{"compound": "tetragonal VMnPt₄Al₂", "space_group": "P4mm", "system": "+0.75% shear deformation between [100] and [001]", "method": "hybrid DFT (HSE06)", "density of states within about 0.4 eV of the Fermi energy [states/eV per atom]": 0.236, "maximum local spin moment [Bohr magnetons]": 4.245}
{"compound": "orthorhombic MnSn₂TaO₈", "space_group": "Imm2", "method": "AM05", "density of states within about 0.4 eV of the Fermi energy [states/eV per atom]": 0.160, "DOS spin polarization near EF [%]": 68.23, "maximum local spin moment [Bohr magnetons]": 3.785}
{"compound": "Na3FeO4", "space_group": "I4/mmm", "method": "MACE-MPA-0 (machine-learned potential)", "remark": "not the ground state", "mean atomic volume [Å3/atom]": 13.9}
{"compound": "SrZrSbPO8", "space_group": "Cm", "method": "WC", "effective mass of electrons [m0]": 0.87}
{"compound": "CuHf", "space_group": "Pm-3m", "method": "SevenNet-l3i5 (machine-learned potential)", "remark": "without LO-TO splitting", "maximum zone-center phonon frequency (no LO-TO splitting) [cm⁻¹]": 131}
{"compound": "monoclinic Rb₂Na₂Cu₂SbP", "space_group": "Pm", "method": "PET-MAD-S 1.6+D3(BJ) (machine-learned potential)", "remark": "doubtful", "mean atomic volume [Å3/atom]": 25.5}
{"compound": "monoclinic Ta₇VC₄", "space_group": "Pm", "method": "vdW-DF2", "remark": "doubtful: it includes the strain energy of another functional's geometry", "formation enthalpy [eV/atom]": -0.52}
{"compound": "tetragonal K₂LiAg₃V₂O₈", "space_group": "P4̄", "system": "(001) in-plane biaxial strain of +1%", "method": "DFT (r2SCAN)", "(001) out-of-plane strain [%]": -1.897}
{"compound": "rhombohedral YRu", "space_group": "R3̄m", "method": "hybrid DFT (HSE06)", "longitudinal wave speed cL in a polycrystal [km/s]": 4.263, "transverse elastic wave velocity in the polycrystal [km/s]": 1.919, "Debye temperature ΘD from the average sound velocity [K]": 236.7}
{"compound": "monoclinic C₂₀H₈Se₂", "space_group": "P2₁/c", "method": "AK13", "remark": "doubtful", "hole effective mass (harmonic mean over directions) [m0]": 5.801}
{"compound": "orthorhombic ordered MgTe₀.₂Se₀.₈", "space_group": "Immm", "method": "MACE-MPA-0 (machine-learned potential)", "G_Hill [GPa]": 37.17, "VRH Young's modulus [GPa]": 91.91, "Hill-averaged Poisson ratio": 0.236, "longitudinal wave speed cL in a polycrystal [km/s]": 5.023, "transverse elastic wave velocity in the polycrystal [km/s]": 2.951, "Debye temperature ΘD from the average sound velocity [K]": 347.6}
{"compound": "trigonal Ge₂Si₅C", "space_group": "P3m1", "method": "DFT (r2SCAN)", "density of states within about 0.2 eV of the Fermi energy [states/eV per atom]": 0.087}
{"compound": "tetragonal Ba₅Bi₂OTe", "space_group": "P4/mmm", "method": "MACE-MPA-0 (machine-learned potential)", "softest optical mode frequency at q = 0 (negative if unstable) [cm⁻¹]": 29.36}
{"compound": "cubic PbF₄", "space_group": "I4̄3m", "system": "under an applied pressure of 2 GPa", "method": "r2SCAN+D3(BJ)", "remark": "doubtful", "mean atomic volume [Å3/atom]": 13.1, "experimental value": "PbF4 (I4/mmm) at ambient pressure: volume 14.48 Å³/atom (diffraction)"}
{"compound": "TiMnIrSn", "space_group": "F-43m", "method": "DFT (r2SCAN)", "formation enthalpy [eV/atom]": -0.39}
{"compound": "orthorhombic Sr₂CuO₃", "space_group": "Immm", "system": "(100) in-plane biaxial strain of +3%", "method": "SevenNet-0 (machine-learned potential)", "energy relative to the unstrained structure [meV per atom]": 17.91, "average in-plane normal stress (+ tensile, − compressive) [GPa]": 6.098}